Computed values

| compound | space group | system | functional | remark | result | observed |
|---|---|---|---|---|---|---|
| (11-20)-oriented trigonal ordered Hg0.5Zn0.5O surface | P3m1 | 6.8 Å thick | PET-OMAD-S (machine-learned potential) | - | surface energy σ 0.41 J/m² | - |
| (101)-oriented tetragonal Si1 Zr2 surface | I4/mcm | 4.1 Å thick | RPBE | - | electron work function 2.89 eV | - |
| (10-10)-oriented trigonal Cr1 Fe2 surface | P-3m1 | 6.9 Å thick | DFT (PBEsol) | - | mean NN distance 2.348 Å; film thickness t from the outermost nuclear positions 5.538 Å; shortest interatomic contact 2.331 Å | - |
| tetragonal Ba2 Ir1 O4 | I4/mmm | - | DFT (LDA) | - | average volume per atom 14.6 Å³ per atom | - |
| tetragonal Ba2 O8 Te1 W1 | I-4 | - | SevenNet-0 (machine-learned potential) | - | isotropic aggregate VS 1.902 km s⁻¹; Debye characteristic temperature from elastic data 243.6 K | - |
| 3C-SiC | F-43m | - | HSE06@PBE | - | theoretical largest energy gap near the Fermi level 2.284 eV; theoretical energy gap between occupied and unoccupied states 2.284 eV | band gap 2.23 eV (3C, 298 K, indirect) |
| monoclinic Co3 Mg1 O4 | C2/m | - | DFT (PBEsol) | not the ground state | magnetization M 1.12 μB per atom | - |
| (0001)-oriented Te-I surface | - | 7.9 Å thick | HSEsol | - | electron work function 4.87 eV | Te (P3121): work function 4.7 eV (contact potential) |
| diamond cubic Si | Fd-3m | - | SevenNet-l3i5 (machine-learned potential) | - | average volume per atom 20.4 Å³ per atom | volume 20.02 Å³/atom (300 K, diffraction) |
| (001)-oriented rock salt AgCl surface | - | 11.2 Å thick | DFT (PBEsol) | doubtful: it includes the strain energy of another functional's geometry | surface energy σ 0.23 J/m² | - |
| (100)-oriented tetragonal As2 Ga3 Sb1 surface | I-4m2 | 6.3 Å thick | PET-OMat-S+D3(BJ) (machine-learned potential) | - | surface energy σ 0.75 J/m² | - |
| orthorhombic ordered Pt5InAs0.5P0.5 | Pmmm | - | PET-OMat-S (machine-learned potential) | - | isotropic shear modulus μ (Hill approximation) 57.02 GPa; E_Hill 155.6 GPa; highest zone-center phonon frequency of the computed cell 305.3 cm⁻¹ | - |
| orthorhombic Ag5 Zn3 | Amm2 | - | PET-OMAD-S (machine-learned potential) | doubtful: the cell and its end members may not have kept one structure | ΔE_mix vs. P63/mmc Zn and P63/mmc Ag -61.51 meV/atom | - |
| (001)-oriented N1 Ti1 surface | - | 6.3 Å thick | DFT (r2SCAN) | doubtful: it includes the strain energy of another functional's geometry | surface energy σ 1.44 J/m² | - |
| (010)-oriented orthorhombic Al2 O3 surface | Pbcn | 9.6 Å thick | DFT (r2SCAN) | doubtful: it includes the strain energy of another functional's geometry | surface energy σ 2.36 J/m² | Al2 O3 (phase not stated): mean surface energy 0.905 J/m² (face) |
| α-Ti | P63/mmc | (0001) surface, 9.3 Å film | DFT (r2SCAN) | doubtful: it includes the strain energy of another functional's geometry | surface energy σ 2.19 J/m² | Ti (P63/mmc): mean surface energy 1.7 J/m² |
| tetragonal Ag2 Mg1 S4 Si1 | I-4 | neutral Si interstitial, 32-atom supercell | DFT (PBEsol) | - | maximum change in position of a host atom 1.560 Å | - |
| Mn3Si | Fm-3m | - | revTPSS | doubtful | DOS near EF (about ±0.4 eV) 0.782 states/eV per atom; spin polarisation near the Fermi level -5.02 % | - |
| NaI | Fm-3m | (110) surface, 9.1 Å film | DFT (PBE) | - | ionization potential 5.77 eV | NaI (Fm-3m): ionisation energy 7.26 eV (photoelectric threshold) |
| monoclinic ordered WSSe0.75Te0.25 | Pm | - | r2SCAN+rVV10 | - | ΔHf -0.72 eV per atom | - |
| (11-20)-oriented trigonal ordered Mg0.5Zn0.5S0.5Se0.5 surface | P3m1 | 10.1 Å thick | revPBE+D3(BJ) | doubtful: it includes the strain energy of another functional's geometry | surface energy σ 0.60 J/m² | - |
| CdAlGaSe4 | I-4 | - | HSE06@PBE | - | theoretical band gap Eg 2.50 eV | - |
| α-SnO | - | F at the O position, substitution level 1/16 | r2SCAN+D3(BJ) | - | energy of substitution 0.10 eV | - |
| rhombohedral Al1 As1 Ga1 N1 | R3m | - | DFT (PBEsol) | - | DOS near EF (about ±0.2 eV) 0.142 states/eV per atom | - |
| (110)-oriented half-Heusler NbFeSb surface | - | 6.3 Å thick | SevenNet-0 (machine-learned potential) | - | surface energy σ 1.42 J/m² | - |
| rhombohedral ordered Hf0.6Zr0.4N | R-3m | neutral vacant Hf site (site 1 of 2), 30-atom supercell | DFT (PBE) | - | mean radial displacement of the defect's first coordination shell (positive outward) 0.102 Å; maximum change in position of a host atom 0.109 Å | - |
| MgFeF4 | Cmmm | - | DFT (r2SCAN) | - | maximum local spin moment 3.731 μB | - |
| Ag6InSn | P4/mmm | Pb substituting for In, 1 in 4 | DFT (PBEsol) | - | lattice constant a 4.184 Å; c 8.281 Å; average distance from the impurity site to the 12 nearest atoms 2.990 Å; ΔV/V (per-atom volumes) 1.088 % | - |
| hexagonal Ag2O | P-3m1 | Hg at the Ag position, substitution level 1/18 | DFT (PBEsol) | - | DOS near EF (about ±0.4 eV) 0.524 states/eV per atom | - |
| Sn3GeF8 | C2 | - | PET-MAD-S 1.6 (machine-learned potential) | - | average volume per atom 17.5 Å³ per atom | - |
| Ge2SiN4 | P21/m | (010) surface, 7.5 Å film | DFT (LDA) | - | ionization potential 6.13 eV | - |
| monoclinic Al1 Hg1 In1 Se4 | C2 | - | DFT (PBEsol) | - | formation energy referenced to the I-4 phases of HgIn2Se4 and HgAl2Se4 0.759 meV/atom | - |